Computed values

Calculations on AlAgPtRh in F-43m (at 5 GPa) with r2SCAN yield a calculated energy gap of 0.00 eV.
With r2SCAN, we obtain for GaKBr6 in P1 a unit-cell parameter a of 6.338 Å, a length of lattice vector b of 6.633 Å, a unit cell dimension c of 7.366 Å, a density of 3.248 g/cc, an average nearest-neighbor distance of 2.498 Å and a min. K–1NN distance of 3.435 Å.
With r2SCAN, we obtain for TaLaPb2O6 in R-3 a CBM effective mass of 0.47 m0.
Calculations on Cd2LaSrSi2 in Pmma with r2SCAN yield an electronic DOS in a window of about ±0.4 eV centered on the Fermi energy of 0.499 states/eV per atom.
Experiment gives Ca2MgWO6 (P21/c) a volume of 11.60 Å³/atom (293 K, diffraction). With r2SCAN, we obtain for Ca2MgWO6 in P21/c a volume of 11.6 Å³ per atom.
As measured, ReCaBa2O6 (I4/m) has a volume of 14.56 Å³/atom (diffraction). Calculations on ReCaBa2O6 in I4/m with r2SCAN yield a volume of 14.8 Å³ per atom.
With PBEsol, we obtain for Ni2CoFe5 in I4/mmm an electronic DOS in a window of about ±0.2 eV centered on the Fermi energy of 0.867 states/eV per atom, a spin polarisation of the electronic states near the Fermi level of -34.51 % and a max. atomic spin moment ms of 2.568 μ_B.
With LDA, we obtain for FeHfBC in P4/nmm (+4.5% biaxial strain in the (001) plane, other dimensions held) (remark: not the ground state) a net magnetic moment μ of 0.30 μB per atom.
With LAK, we obtain for VTiGe2 in Pmm2 an electronic DOS in a window of about ±0.2 eV centered on the Fermi energy of 0.582 states/eV per atom and a ⟨vF⟩ of 4.585 10⁵ m/s.
With PBEsol+SOC, we obtain for CdMnMg2SeTe3 in Pm (remark: not the ground state) a max. atomic spin moment ms of 4.276 μ_B and a magnitude of the largest atomic orbital magnetic moment of 0.022 μ_B.
With PBEsol, we obtain for Ca4Sn2S3O5 in Pm (+0.5% biaxial strain in the (001) plane) a CBM effective mass of 0.31 m0.
Calculations on Ru4PtPd4Co4 in I4/m with PBEsol yield an electronic DOS in a window of about ±0.4 eV centered on the Fermi energy of 1.294 states/eV per atom, a spin polarisation of the electronic states near the Fermi level of -25.92 % and a max. atomic spin moment ms of 1.547 μ_B.
With LDA, we obtain for Rh5Ni in P4/mmm a calculated energy gap of 0.00 eV.
With HSEsol, we obtain for AlIrLu in P-62m (on the lattice of UIrAl) an electronic DOS in a window of about ±0.2 eV centered on the Fermi energy of 0.569 states/eV per atom.
Calculations on TiCa2Se4 in Cmmm with HSEsol yield a calculated energy gap of 1.15 eV.
With PBEsol, we obtain for FeTa6P2 in P-62m (remark: without LO-TO splitting) a highest-frequency Γ mode without LO–TO splitting of 361 cm⁻¹.
Calculations on Tl5AlAu6Ba2 in Pm with r2SCAN yield an electronic DOS in a window of about ±0.4 eV centered on the Fermi energy of 0.368 states/eV per atom.
With r2SCAN, we obtain for TaTiScO6 in P-31c a bulk modulus K of 188 GPa.
Calculations on ZnSc2GdN in P4/mmm with MACE-MPA-0 (machine-learned potential) yield an arithmetic mean of the Voigt and Reuss shear moduli of 56.29 GPa, an aggregate Young's modulus Y (VRH) of 141.5 GPa, a single-crystal elastic constant C11 of 164.6 GPa, a single-crystal elastic constant C12 of 79.32 GPa, a single-crystal elastic constant C13 of 51.32 GPa and a single-crystal elastic constant C33 of 180.2 GPa.
Calculations on tin monoxide in Cmce (at 4 GPa) with GLLB-SC yield a directional harmonic mean hole mass ⟨1/mh*⟩⁻¹ of 0.851 m0.
Calculations on PtTa in Pm-3m with LDA yield an electronic DOS in a window of about ±0.2 eV centered on the Fermi energy of 1.322 states/eV per atom and a ⟨vF⟩ of 4.676 10⁵ m/s.
Calculations on InLaSeTe in R3m with r2SCAN yield a bulk modulus K of 28 GPa.
With HSE06, we obtain for CrAsSe in Pca21 (spins parallel) a calculated energy gap of 1.73 eV.
With HSEsol, we obtain for IrRb3H6 in Fm-3m (at 3 GPa) a calculated direct gap Eg,dir of 4.750 eV and a median energy of optical transitions of 9.106 eV.